{"formula": "Hf5Co4Ni", "sg": "P4/mmm, no. 123", "xc": "DFT (LDA)", "computed band gap [eV]": 0.00}
{"formula": "trigonal Te", "sg": "P3_121, no. 152", "case": "biaxial ε_∥ = +2%, (0001) plane", "experiment": "unstrained Te (P3221): highest zone-centre phonon = 141 cm⁻¹ (Raman at room temperature)", "xc": "PET-OMat-S (machine-learned potential)", "remark": "without LO-TO splitting", "highest zone-center phonon [cm-1]": 134}
{"formula": "Sc3GaN4", "sg": "Cmmm", "xc": "GW (G0W0 from PBE)", "computed smallest direct gap [eV]": 1.306}
{"formula": "FeZn13", "sg": "C2/m", "case": "+1% biaxial strain in the (001) plane", "xc": "DFT (r2SCAN)", "computed band gap [eV]": 0.00}
{"formula": "Sc2PCl2I", "case": "sheet, +3% biaxial strain in its plane", "xc": "DFT-PBE", "electron affinity [eV]": 3.61}
{"formula": "Ti2CdN2", "sg": "P4mm, no. 99", "case": "external pressure of 10 GPa", "xc": "DFT-PBE", "volume [Å³/atom]": 15.1}
{"formula": "zincblende CuCl", "sg": "F-43m, no. 216", "case": "under uniaxial strain of +4.5% in the [110] direction", "experiment": "unstrained CuCl (F-43m): volume = 19.90 Å³/atom (diffraction)", "xc": "DFT-PBE", "volume [Å³/atom]": 20.1}
{"formula": "B2 ScCu", "sg": "Pm-3m, no. 221", "xc": "DFT-PBEsol", "density of states within about 0.2 eV of the Fermi level [states/eV per atom]": 0.684, "Drude plasma energy (mean over directions) [eV]": 5.210, "resistivity times mean free path, ρλ (mean over directions) [10⁻¹⁶ Ω m²]": 9.561}
{"formula": "InGaScAlO6", "sg": "R3, no. 146", "case": "under uniaxial strain of -1% in the [0001] direction", "xc": "DFT-PBEsol", "lattice constant a [Å]": 5.181, "lattice constant c [Å]": 13.61, "density [g/cm³]": 5.549, "mean distance to the nearest neighbour [Å]": 1.962, "shortest distance from Ga to its first shell of neighbours [Å]": 1.964, "longest distance from Ga to its first shell of neighbours [Å]": 2.107}
{"formula": "Hf5SiN8", "sg": "F-43m, no. 216", "xc": "SevenNet-0+D3(BJ) (machine-learned potential)", "shear modulus (Hill average) [GPa]": 93.20, "Young's modulus (Hill average) [GPa]": 246.2, "elastic constant C11 [GPa]": 368.2, "elastic constant C12 [GPa]": 159.3, "elastic constant C44 [GPa]": 86.37, "Poisson's ratio (Hill average)": 0.321}
{"formula": "Ir3CuAl12", "sg": "Pmm2, no. 25", "xc": "DFT (LDA)", "density of states within about 0.4 eV of the Fermi level [states/eV per atom]": 0.274}
{"formula": "Na2V2O3F2", "sg": "C2/m", "xc": "DFT (r2SCAN)", "largest spin moment on one atom [μB]": 1.750}